cubic perovskite PbZrO3, Pmmm prior to relaxation by DFT (PBEsol) → volume 14.2 Å³ per atom [experimental value: PbZrO3 (Pbam): volume 14.25 Å³/atom (300 K, diffraction)]
GaAl3O6 (space group R3), biaxial ε∥ = +1.2%, (0001) plane by SevenNet-l3i5 (machine-learned potential) → volume 9.2 Å³ per atom
Ni3Sb (space group Pm-3m) by DFT (r2SCAN) → volume 12.6 Å³ per atom [experimental value: Ni3Sb (Pmmn): volume 13.02 Å³/atom (diffraction)]
Ni3Ga2Sn2 (space group Cm), -1% uniaxial strain along [100] by DFT-LDA → volume 15.2 Å³ per atom